First-principles data

compound & symmetry & system & method & result & experiment \\
\hline
Ga$_6$P$_5$As & Cm, no. 8 & - & MACE-MPA-0 (machine-learned potential) & E$_f$ -0.28 eV/atom & - \\
MnCo$_2$Ge & Fm-3m, no. 225 & - & SevenNet-l3i5 (machine-learned potential) & mean atomic volume 11.8 Å^3/atom & - \\
tetragonal CuI & - & - & LDA & mean atomic volume 24.5 Å^3/atom & CuI (F-43m): volume 29.08 Å³/atom (diffraction) \\
Nb$_4$Co$_7$Cu & P2/m, no. 10 & - & SevenNet-0 (machine-learned potential) & E$_f$ -0.12 eV/atom & - \\
InAlAsP & Pmm2, no. 25 & -2% uniaxial strain along [100] & PBE & lattice constant a 4.025 Å; length of lattice vector b 4.139 Å; unit-cell parameter c 5.903 Å; density ρ 4.182 g/cc; average nearest-neighbor distance ⟨d$_{NN}$⟩ 2.467 Å; shortest As nearest-neighbour distance 2.484 Å & - \\
MoVS$_4$ & - & two-dimensional crystal, -1.6% uniaxial strain in its plane, at right angles to a shortest lattice vector & PBEsol & transverse in-plane strain ε$_{trans}$ 0.417 % & - \\
Cu$_3$V$_2$Sb$_4$ & P6$_3$/mmc, no. 194 & -2.25% uniaxial strain along [1-100] & RPBE & mean atomic volume 19.5 Å^3/atom & - \\
PbSiGe2 & P3m1 & - & r2SCAN+rVV10 & N(E$_F$) 0.100 states/eV per atom & - \\
LaYGa$_2$O$_6$ & P4/mmm, no. 123 & on the lattice of LaYAl2O6 & PBE & average nearest-neighbor distance ⟨d$_{NN}$⟩ 2.029 Å; average of the 6 shortest interatomic distances from the Ga site 1.881 Å & - \\
InAlSb$_2$ & R3m, no. 160 & -1% uniaxial strain along [0001] & HSE06@PBE & theoretical smallest valence-to-conduction band gap at the same k-point 0.845 eV & - \\
ScInH$_2$F$_2$ & R3m, no. 160 & - & LDA & theoretical smallest valence-to-conduction band gap at the same k-point 1.216 eV & - \\
Mg3In2GeO8 & Cm & - & PBE & theoretical smallest valence-to-conduction band gap at the same k-point 2.053 eV & - \\